Task: estimate the DFT (PBEsol) result for rock-salt LaN.
Answer: average volume per atom 18.1 Å3/atom
In the lab, it shows a volume of 18.62 Å³/atom (diffraction).

Task: estimate the DFT (PBE) result for W$_2$TiVO$_8$ in Pmmm (+1.8% shear deformation between [010] and [001]) (remark: doubtful).
Answer: calculated energy band gap 0.00 eV